DFT-PBEsol predicts that MgHgZnTe₃ (Imm2) (+2% uniaxial strain along [010]) has a lattice constant a of 4.463 Å, a lattice constant b of 4.571 Å, a lattice constant c of 18.81 Å, a density of 5.825 g/cm³, a mean distance to the nearest neighbour of 2.723 Å and a shortest distance from Zn to its first shell of neighbours of 2.651 Å.
DFT-PBEsol predicts that Ag2CuSn (Pmm2) (+1% uniaxial strain along [010]) has a lattice constant a of 4.604 Å, a lattice constant b of 5.913 Å, a lattice constant c of 4.954 Å, a density of 9.802 g/cm³, a mean distance to the nearest neighbour of 2.817 Å and a shortest distance from Cu to its first shell of neighbours of 2.817 Å.
GLLB-SC gives a two-dimensional crystal of PbZnSe₂ (+1.5% biaxial strain in its plane) a calculated band gap of 1.6 eV.
SevenNet-l3i5 (machine-learned potential) gives chalcopyrite BeSiAs₂ (I-42d) a volume of 19 Å³/atom.
DFT-PBE predicts that CuScO₂ (copper scandium oxide) (R3m) (at 1.5 GPa) has a lattice constant a of 3.468 Å, a lattice constant c of 14.74 Å, a density of 4.556 g/cm³, a mean distance to the nearest neighbour of 1.988 Å and a mean distance from the Sc site to its 4 nearest neighbours of 2.029 Å.
r²SCAN+D3(BJ)-ATM predicts that LuSi2TaO8 (I-4m2) (remark: doubtful) has a hole mass (harmonic mean over directions) of 3.129 m_e.
DFT-PBEsol gives Ba₂LaRuO₆ (P-1) a longest distance from Ru to its first shell of neighbours of 1.954 Å.
DFT-r2SCAN gives BiGaO₃ (I4/mcm) (on the lattice of BiAlO3) a mean distance to the nearest neighbour of 2.009 Å and a mean distance from the Ga site to its 6 nearest neighbours of 1.917 Å.
PBE+D3(BJ) gives ordered In₀.₇₅Ga₀.₂₅Te₀.₅Se₀.₅ (P3m1) a volume of 31 Å³/atom.
When unstrained Co2MnSi (L2_1 full Heusler, Fm-3m) is measured, the saturation moment per atom is 1.268 μB (4 K, neutron diffraction). DFT-r2SCAN gives Heusler Co₂MnSi (+6.75% shear strain between [110] and [001]) a net magnetic moment of 1.3 μB/atom.
DFT-PBEsol gives ordered Hf₀.₅Zr₀.₅VO₄ (C222) (remark: doubtful) a density of states within about 0.4 eV of the Fermi level of 0.439 states/eV per atom and a spin polarisation near the Fermi level of 95.73 %.
DFT-PBEsol gives ordered ZnS₀.₆Se₀.₄ (I-4m2) a mean electron effective mass of 0.13 m_e.
DFT-PBEsol predicts that TiO₂ (titanium(IV) oxide) (P3₁21) (+2% biaxial strain in the (0001) plane, other dimensions held) has a mean distance to the nearest neighbour of 1.825 Å, a shortest distance from O to its first shell of neighbours of 1.825 Å and a longest distance from O to its first shell of neighbours of 1.825 Å.
PET-MAD-S 1.6 (machine-learned potential) predicts that PbCdSSe (P3m1) (+1% uniaxial strain along [11-20], other dimensions held) has an energy relative to the unstrained cell of 0.657 meV/atom and a uniaxial stress, positive in tension of 0.856 GPa.
DFT-r2SCAN gives FeCu₂PtNi₄ (P4mm) a net magnetic moment of 0.7 μB/atom.
vdW-DF-C09 predicts that SnZnO₂ (P3m1) has a formation energy of -1.3 eV/atom.